Calculated properties

When CuPt-ordered Al0.5Ga0.5As (R3m) is calculated with PET-OMat-S (machine-learned potential), the volume per atom is 23.7 Å³/atom.
We ran SCAN on InI (Cmcm) and found that its volume per atom is 38.0 Å³/atom. As measured, it has a volume of 37.20 Å³/atom (diffraction).